Calculated properties

| Crystal | Space group | Case | Functional | Remark | Result | measured |
|---|---|---|---|---|---|---|
| Sc₂SiTe | R3m | lattice fixed to that of Sc₂GeTe | HSE06 | - | average DOS within approximately ±0.2 eV of the Fermi level 0.133 states/eV per atom | - |
| NiIn4 | Pm-3m | - | HSEsol | - | average DOS within approximately ±0.2 eV of the Fermi level 0.424 states/eV per atom | - |
| WV₄Mn | F4̄3m | - | PBEsol+SOC | - | average DOS within approximately ±0.2 eV of the Fermi level 0.896 states/eV per atom; maximum site-projected spin moment 2.627 μB; maximum absolute local orbital moment 0.038 μB | - |
| La4PAsSb2 | P2/m | +0.5% uniaxial strain along [001] | HISS+SOC | - | average DOS within approximately ±0.2 eV of the Fermi level 0.050 states/eV per atom; ΔE vs. the undeformed cell 0.227 meV per atom; σ_uniaxial (tensile > 0) 0.453 GPa | - |
| La2NiZn | Amm2 | at 4.5 GPa | PBEsol | - | average DOS within approximately ±0.2 eV of the Fermi level 1.027 states/eV per atom; average Fermi velocity 2.645 10⁵ m/s | - |
| Al₂VTi | P4/mmm | - | r2SCAN+SOC | - | average DOS within approximately ±0.2 eV of the Fermi level 0.622 states/eV per atom; average Fermi velocity 3.569 10⁵ m/s | - |
| Cu₂NiSc₃ | Cmmm | - | LDA | - | average DOS within approximately ±0.2 eV of the Fermi level 0.702 states/eV per atom | - |
| Ag4Mg2InGa | P4/mmm | - | LDA | - | average DOS within approximately ±0.2 eV of the Fermi level 0.209 states/eV per atom | - |
| GaFe₂MoN | P4/mmm | - | PBEsol | - | average DOS within approximately ±0.2 eV of the Fermi level 0.566 states/eV per atom; spin polarization ratio near the Fermi energy -36.23 %; G_Hill 120.2 GPa; VRH-averaged elastic modulus E 306.3 GPa; C11 408.2 GPa; C12 136.9 GPa | - |
| TiBa₂LiO₆ | Fm3̄m | lattice fixed to that of LiBa₂RuO₆ | SOGGA | doubtful: a missing or small moment may come from starting with too little spin, or none | average DOS within approximately ±0.2 eV of the Fermi level 1.234 states/eV per atom; maximum site-projected spin moment 0.000 μB | - |
| AgTlSe2 | R-3m | +2.4% biaxial strain in the (11-20) plane | WC | - | average DOS within approximately ±0.2 eV of the Fermi level 0.644 states/eV per atom; average Fermi velocity 5.334 10⁵ m/s; mean in-plane normal stress in the tension-positive convention 1.843 GPa | - |
| WRh3 | Pm-3m | - | LDA | - | average DOS within approximately ±0.2 eV of the Fermi level 0.729 states/eV per atom; average Fermi velocity 3.956 10⁵ m/s; G_Hill 182.5 GPa; VRH-averaged elastic modulus E 463.9 GPa; C11 527.3 GPa; C12 243.2 GPa | - |
| BiCuAg | I4mm | - | LDA (VWN) | - | average DOS within approximately ±0.2 eV of the Fermi level 0.285 states/eV per atom; average Fermi velocity 10.76 10⁵ m/s | - |
| IrMo | Cmmm | - | PBEsol+SOC | - | average DOS within approximately ±0.2 eV of the Fermi level 0.830 states/eV per atom | - |
| ordered Ti₀.₅Zr₀.₅Cu | P4mm | - | r2SCAN | - | average DOS within approximately ±0.2 eV of the Fermi level 0.614 states/eV per atom; average Fermi velocity 4.118 10⁵ m/s | - |
| Rh₂BaAs₂ | I4/mmm | lattice fixed to that of BaRh₂P₂ | HSE06 | - | average DOS within approximately ±0.2 eV of the Fermi level 0.384 states/eV per atom | - |
| La₂BaO₂ | I4/mmm | lattice fixed to that of BaY₂O₂ | LDA | - | average DOS within approximately ±0.2 eV of the Fermi level 1.124 states/eV per atom | - |
| RhIr₂V | P4/mmm | (110)-plane biaxial strain: +2%, cell clamped out of plane | r2SCAN+SOC | - | average DOS within approximately ±0.2 eV of the Fermi level 0.526 states/eV per atom; average Fermi velocity 4.787 10⁵ m/s; ΔE vs. the undeformed cell 25.50 meV per atom; mean in-plane normal stress in the tension-positive convention 14.13 GPa | - |
| GaAg₂Ti₃ | P4/mmm | - | HSE06 | - | average DOS within approximately ±0.2 eV of the Fermi level 0.799 states/eV per atom | - |
| In₃MgBa | I4mm | - | MS-B86bl | - | average DOS within approximately ±0.2 eV of the Fermi level 0.391 states/eV per atom | - |
| SnCuS₃ | R3̄ | - | rVV10 | - | average DOS within approximately ±0.2 eV of the Fermi level 0.760 states/eV per atom; G_Hill 13.80 GPa; VRH-averaged elastic modulus E 37.13 GPa; C11 102.1 GPa; C12 49.77 GPa; C13 21.40 GPa | - |
| NbW₂TiC₄ | Pmm2 | - | PBEsol | - | average DOS within approximately ±0.2 eV of the Fermi level 0.380 states/eV per atom; G_Hill 212.2 GPa; VRH-averaged elastic modulus E 527.8 GPa; ν_VRH 0.244; longitudinal acoustic velocity (polycrystalline average) 7.478 km/s; isotropic aggregate VS 4.353 km/s | - |
| AlLi₂Ca₃ | P4/mmm | - | optB88-vdW | - | average DOS within approximately ±0.2 eV of the Fermi level 0.785 states/eV per atom | - |
| SnMo₅ | Cmmm | lattice fixed to that of Ta₅Sn | r2SCAN+D3(BJ) | - | average DOS within approximately ±0.2 eV of the Fermi level 1.002 states/eV per atom | - |
| Mn₃Sr₂As₂O₂ | I4̄m2 | lattice fixed to that of Ba₂Mn₃As₂O₂ | PBEsol+U | - | average DOS within approximately ±0.2 eV of the Fermi level 0.104 states/eV per atom; spin polarization ratio near the Fermi energy 7.01 %; maximum site-projected spin moment 4.578 μB | unstrained Mn3Sr2As2O2 (I4/mmm): ordered moment = 3.4 μB (for Mn in the Mn₂As₂ layers, at 4 K, by neutron diffraction) |
| Cu₃Ni₂Zn | P6/mmm | - | HSE12s | doubtful: the k-mesh, or the interpolation on it, may be too coarse | average DOS within approximately ±0.2 eV of the Fermi level 0.295 states/eV per atom | - |
| WHgN₂ | P6₃/mmc | - | LDA | - | average DOS within approximately ±0.2 eV of the Fermi level 0.351 states/eV per atom | - |
| LaAg2Al3 | P6/mmm | - | r2SCAN | - | average DOS within approximately ±0.2 eV of the Fermi level 0.276 states/eV per atom; G_Hill 56.25 GPa; VRH-averaged elastic modulus E 140.0 GPa; C11 157.7 GPa; C12 52.99 GPa; C13 54.93 GPa | - |
| LuZr3In2 | P-3m1 | - | r2SCAN | - | average DOS within approximately ±0.2 eV of the Fermi level 0.877 states/eV per atom; G_Hill 47.71 GPa; VRH-averaged elastic modulus E 121.8 GPa; C11 166.6 GPa; C12 85.67 GPa; C13 38.91 GPa | - |
| NbO | Pm3̄m | - | HSEsol+SOC | - | average DOS within approximately ±0.2 eV of the Fermi level 0.242 states/eV per atom | - |
| AuCd-type PtMo | - | - | r2SCAN+SOC | - | average DOS within approximately ±0.2 eV of the Fermi level 0.650 states/eV per atom; average Fermi velocity 3.827 10⁵ m/s | - |
| HfTaSi | Fmmm | - | HSE06 | - | average DOS within approximately ±0.2 eV of the Fermi level 0.448 states/eV per atom | - |